Formula & Symmetry & Case & Functional & Result & measured \\
\hline
In5Ag2Sr & Immm, no. 71 & - & DFT-r2SCAN & unit-cell edge length a 4.466 Å; b-axis length 8.164 Å; lattice constant c 11.05 Å; crystallographic density Dx 7.234 g/cm3; mean distance to the closest neighbouring atom 2.852 Å; separation of the closest pair of atoms 2.748 Å & - \\
Nb4Ba5LiO15 & R-3m, no. 166 & substitutional W impurity at the Nb site (3-fold site), site fraction 1/4 & DFT-r2SCAN & unit-cell edge length a 5.786 Å; lattice constant c 35.59 Å; average bond length at the dopant site (3 nearest neighbors) 1.873 Å; volume change per atom -1.063 % & - \\
AgLaBaS3 & Cmcm, no. 63 & - & DFT-r2SCAN & unit-cell edge length a 4.258 Å; b-axis length 13.80 Å; lattice constant c 10.79 Å & - \\
Fe2MoB4 & Immm, no. 71 & - & DFT-PBEsol & unit-cell edge length a 2.963 Å; b-axis length 3.069 Å; lattice constant c 12.52 Å; crystallographic density Dx 7.316 g/cm3; mean distance to the closest neighbouring atom 1.934 Å; separation of the closest pair of atoms 1.780 Å & a = 2.984, b = 3.128, c = 12.7 Å (diffraction, on the paper's own axes) \\
terbium hexaboride & Pm-3m, no. 221 & - & DFT-PBEsol & unit-cell edge length a 4.086 Å; crystallographic density Dx 5.445 g/cm3; mean distance to the closest neighbouring atom 1.824 Å; separation of the closest pair of atoms 1.628 Å & a = 4.11 Å (cubic), density 5.36 g/cm³ (X-ray) \\
Al3Pt4La2Si & C222, no. 21 & - & DFT-r2SCAN & unit-cell edge length a 5.964 Å; b-axis length 6.290 Å; lattice constant c 10.22 Å & - \\
Ni2Hf2Mg & - & (100)-cut slab, ~7 Å thick, indexed on the ordered crystal's axes & DFT-PBEsol & unit-cell edge length a 3.161 Å; b-axis length 7.197 Å; mean distance to the closest neighbouring atom 2.551 Å; thickness d from the bottommost to the topmost atom 5.678 Å & - \\
MgSc2O & R3m & - & DFT-r2SCAN & unit-cell edge length a 3.225 Å; lattice constant c 23.17 Å; crystallographic density Dx 3.110 g/cm3; mean distance to the closest neighbouring atom 2.467 Å; separation of the closest pair of atoms 2.207 Å & - \\